Task: estimate the DFT-PBEsol result for delafossite AlCuO2 (R-3m).
Answer: lowest optical-branch frequency at the BZ center (negative for an imaginary mode) 154.8 1/cm, orientationally averaged electronic relative permittivity ε_r,∞ 5.653, mean long-wavelength refractive index 2.378 and birefringence Δn (n_e − n_o) -0.348
In experiments on AlCuO2 (R-3m), the electronic permittivity is 3.6 (single crystal, along c, refractive index from interference fringes).

Q: What does PET-OMat-S+D3(BJ) (machine-learned potential) give for In8TeSSe6 (R3m)?
A: The G_VRH is 14.69 GPa, the Young's modulus E in the Hill approximation is 37.23 GPa, the elastic stiffness coefficient c11 is 62.85 GPa, the elastic stiffness coefficient c12 is 21.59 GPa, the elastic stiffness coefficient c13 is 12.44 GPa and the elastic stiffness coefficient c33 is 34.50 GPa.